HISS+SOC run on SnCdSb2 in I-42d, No. 122, (1 1 0) surface plane, slab thickness = 9.2 Å finished: E_vac − E_VBM = 5.0 eV
DFT (PBEsol) run on Ga3Al3NAs5 in Pm, neutral As vacancy (site 4 of 5), 24-atom cell, from the pure elements finished: defect formation enthalpy ΔH_f = 2.6 eV
HSE06+D3(BJ) run on Mo2NbS2Se4 in Cm, No. 8, 2D slab, 1-layer slab finished: workfunction = 5.7 eV
DFT (PBEsol) run on CaSr2SbBr3 in P4/mmm, No. 123, neutral antisite strontium on the calcium sublattice (Sr(Ca)), 28-atom host supercell finished: computed largest eigenvalue gap in the neighborhood of the Fermi level = 1.325 eV, computed HOMO-LUMO energy gap ΔE_HL = 1.325 eV
r2SCAN meta-GGA run on V2Pd2C in R-3m, (10-11) surface, 7.3 Å film finished: DOS within ~0.2 eV of E_F = 0.775 states/eV per atom
DFT-LDA run on GaCa4P in P4/mmm, No. 123, neutral native phosphorus interstitial (P(i)), 24-atom supercell, referenced to the pure elements (remark: doubtful: it includes the strain energy of another functional's geometry) finished: defect formation enthalpy ΔH_f = -2.0 eV
HSE06 hybrid DFT run on MgO8Cl2 in P21/c, No. 14, sulfur-on-oxygen substitution (S(O)) (site 4 of 4), 1 out of 32 finished: computed largest eigenvalue gap in the neighborhood of the Fermi level = 5.199 eV, computed HOMO-LUMO energy gap ΔE_HL = 5.199 eV
r2SCAN+SOC run on Sr2Pd5Au5 in Pmmm finished: DOS within ~0.4 eV of E_F = 0.436 states/eV per atom
EV93 run on CuSbF6 in R-3, No. 148, neutral native fluorine interstitial (F(i)), 32-atom host supercell finished: DOS within ~0.4 eV of E_F = 0.333 states/eV per atom, spin polarization near E_F = -61.29 %, net spin magnetisation per cell = 1.004 μ_B, largest local magnetic moment (spin contribution) = 0.294 μ_B
r2SCAN meta-GGA run on ordered Ge0.125Si0.875 in I-42m, No. 121 finished: cell length a = 5.469 angstrom, cell parameter along the c axis = 10.91 angstrom
WC run on CoFe12Ge3 in Pm-3m, No. 221, silicon-on-germanium substitution (Si(Ge)), 1 out of 6 finished: DOS within ~0.4 eV of E_F = 1.063 states/eV per atom, spin polarization near E_F = -6.48 %, net spin magnetisation per cell = 46.24 μ_B, largest local magnetic moment (spin contribution) = 2.410 μ_B
r2SCAN50 run on SnLiRbBrCl5 in P1, No. 1 finished: computed electronic band gap = 6.9 eV
DD-r2SCANH run on Ga5AlNP5 in Pm, neutral P vacancy (site 5 of 5), 24-atom cell (remark: doubtful) finished: net spin magnetisation per cell = 0.250 μ_B, largest local magnetic moment (spin contribution) = 0.046 μ_B
DFT (PBEsol) run on Ni2Ir in I4/mmm, No. 139, (0 0 1) surface plane, slab thickness = 15.4 Å finished: specific surface energy = 2.5 J/m^2
HSE06 hybrid DFT run on Hf4ZnAlN2 in P-6m2, neutral N vacancy, 32-atom cell finished: DOS within ~0.4 eV of E_F = 0.331 states/eV per atom
PET-OMat-S (machine-learned potential) run on RuNi3VSi3 in I212121, No. 24 finished: isotropic aggregate V_S = 2.776 km s⁻¹, Debye temperature from elastic wave velocities = 408.2 K
OFR2 run on RuMoGe4 in P21/m, No. 11, (1 0 0) surface plane, slab thickness = 12.6 Å finished: DOS within ~0.2 eV of E_F = 0.474 states/eV per atom
BLYP run on Ba2GeSe4 in P21/m, No. 11, iron-on-germanium substitution (Fe(Ge)), 1 out of 4 (remark: doubtful) finished: computed largest eigenvalue gap in the neighborhood of the Fermi level = 0.287 eV
OFR2 run on RuSrO3 in Imma, No. 74 finished: mean atomic volume = 12 Å³/atom; vs experiment: RuSrO3 (Pnma): volume 12.08 Å³/atom (diffraction)
HSE06 hybrid DFT run on chalcopyrite ZnGeAs2 finished: mean atomic volume = 23 Å³/atom; vs experiment: volume 22.40 Å³/atom (diffraction)
DFT (PBEsol) run on AlPtCoMn in F-43m, No. 216 finished: B_0 = 203 GPa
r2SCAN+D3(BJ) run on Ga2Al3InSe5S in Cm, No. 8 finished: average distance between Ga and its 4 nearest neighbours = 2.490 angstrom, average distance between Al and its 4 nearest neighbours = 2.438 angstrom
r2SCAN meta-GGA run on ZnLaC in C2/m, No. 12, nickel-on-zinc substitution (Ni(Zn)), 1 out of 8 finished: DOS within ~0.4 eV of E_F = 0.671 states/eV per atom
r2SCAN meta-GGA run on Bi2EuO4Br in P4/mmm, No. 123, neutral antisite europium on the bismuth sublattice (Eu(Bi)), 32-atom host supercell finished: DOS within ~0.4 eV of E_F = 0.312 states/eV per atom, spin polarization near E_F = 96.41 %, net spin magnetisation per cell = 30 μ_B, largest local magnetic moment (spin contribution) = 5.995 μ_B
r2SCAN meta-GGA run on Cu4Ti3 in I4/mmm, No. 139 finished: DOS within ~0.4 eV of E_F = 0.476 states/eV per atom, spin polarization near E_F = 3.66 %, largest local magnetic moment (spin contribution) = 0.412 μ_B; vs experiment: ordered moment 0.17 μB (single crystal, for Ti, 5 K, single-crystal neutron diffraction)
DFT (PBEsol) run on SnGeSi5C3 in Cm, No. 8 finished: mean atomic volume = 15 Å³/atom
HSEsol run on RhTa8 in I4/mmm, No. 139 finished: DOS within ~0.2 eV of E_F = 0.699 states/eV per atom
MACE-MPA-0 (machine-learned potential) run on Mn3Cr2V in P4/mmm, No. 123, cobalt-on-chromium substitution (Co(Cr)), 1 out of 8 finished: substitution energy E_sub = 0.2 eV
r2SCAN meta-GGA run on In3Pt2Y2 in C2/m, No. 12, (0 0 1) surface plane, slab thickness = 20.3 Å finished: workfunction = 4.1 eV
HISS run on Pt5Ni4 in C2/m finished: magnetization M = 0.7 μB/atom
r2SCAN meta-GGA run on RhCu2Al3 in P-3m1, neutral N interstitial, 36-atom cell finished: max. displacement of host atoms = 0.434 angstrom
HSE12 run on ordered PdIn0.75Al0.25 in P4/mmm, No. 123 finished: DOS within ~0.2 eV of E_F = 0.249 states/eV per atom